Computed values

| Crystal | Space group | System | Functional | Remark | Volume [Å³/atom] | experiment |
|---|---|---|---|---|---|---|
| Si3C | P31m | - | PBEsol | - | 15 | - |
| rhombohedral IrRu3Sc2 | R-3m, rhombohedral | - | PBEsol | - | 16 | - |
| trigonal ordered In0.5Ga0.5As0.75Sb0.25 | P3m1, trigonal | -0.5% biaxial strain parallel to (0001) | r²SCAN | - | 27 | - |
| NbRu3Si4 | R3 | - | PBEsol | - | 14 | - |
| tetragonal InRh2Fe | P4/mmm, tetragonal | ε_[100] = -1.5%, uniaxial | HSE06 | - | 15 | - |
| Tl4CuAg3S4 | I-42m | - | rVV10 | - | 24 | - |
| triclinic Ba2S3 | P-1, triclinic | - | PET-OMat-S (machine-learned potential) | - | 31 | - |
| tetragonal NaCs2SbSe4 | I-42m, tetragonal | - | r²SCAN | - | 36 | - |
| chalcopyrite copper gallium telluride | - | ε_[001] = +1.5%, uniaxial | HSE06 | - | 28 | - |
| cubic methane | I-43m, cubic | at 1.5 GPa | HSE06+D3 | doubtful: two programs disagree under rVV10 | 8 | - |
| monoclinic Sn4AsSbBr2 | P2/m, monoclinic | - | PET-OMat-S (machine-learned potential) | - | 31 | - |
| rhombohedral MnCaF6 | R-3, rhombohedral | - | r²SCAN | doubtful: two programs disagree under PBEsol | 14 | - |
| tetragonal ordered TaIn0.5Al0.5 | I-4m2, tetragonal | - | MACE-MPA-0 (machine-learned potential) | - | 18 | - |
| trigonal IrLaBa | P3m1, trigonal | - | r²SCAN | - | 39 | - |
| orthorhombic ordered Sc0.25Ga0.5Al0.25N | Cmmm, orthorhombic | +2% biaxial strain parallel to (010) | mBEEF | - | 10 | - |
| rhombohedral Ag2NiIr2 | R-3m, rhombohedral | - | PBEsol | - | 14 | - |
| beta-cristobalite-type germania | I-42d, tetragonal | - | PBEsol | - | 16 | GeO2 (P42/mnm): volume = 9.21 Å³/atom (diffraction) |
| tetragonal SnNiCdSe4 | I-4, tetragonal | - | WC | not the ground state | 26 | - |
| rhombohedral Ga4HgSb4Te | R3m, rhombohedral | ε_[11-20] = +2%, uniaxial | r²SCAN | - | 30 | - |
| trigonal Al3N2As | P3m1, trigonal | - | HSE06 | - | 14 | - |
| CaF2 | Pnma | - | PBEsol | - | 12 | CaF2 (Fm-3m): volume = 13.50 Å³/atom (100 K, diffraction) |
| orthorhombic InAlBaSe2Te2 | Ama2, orthorhombic | - | PBEsol | - | 33 | - |
| trigonal Cu2Mg2Ba3P4 | P-3m1, trigonal | - | MACE-MPA-0 (machine-learned potential) | - | 24 | - |
| monoclinic Ni2Pt2V | C2/m, monoclinic | - | optB88-vdW | - | 13 | - |
| rhombohedral CuLaSeTe | R-3m, rhombohedral | - | SevenNet-l3i5 (machine-learned potential) | - | 28 | - |
| monoclinic ordered HgSn0.5Ge0.5AsP | C2, monoclinic | - | HSE06 | - | 25 | - |
| monoclinic VF2Cl2 | P2/c, monoclinic | at 4.5 GPa | r²SCAN+D3(BJ) | - | 16 | - |
| rhombohedral AgCu3YMg | R3m, rhombohedral | - | r²SCAN+SOC | - | 17 | - |
| rhombohedral ordered BaTe0.25Se0.75 | R-3m, rhombohedral | - | r²SCAN | - | 38 | - |
| orthorhombic Al2CuAg | Pmmm, orthorhombic | - | GAM | - | 15 | - |
| tetragonal AgNiCo | I4mm, tetragonal | - | LDA | - | 12 | - |
| monoclinic ordered HgS0.5Se0.25Te0.25 | Cm, monoclinic | - | SG4 | - | 28 | - |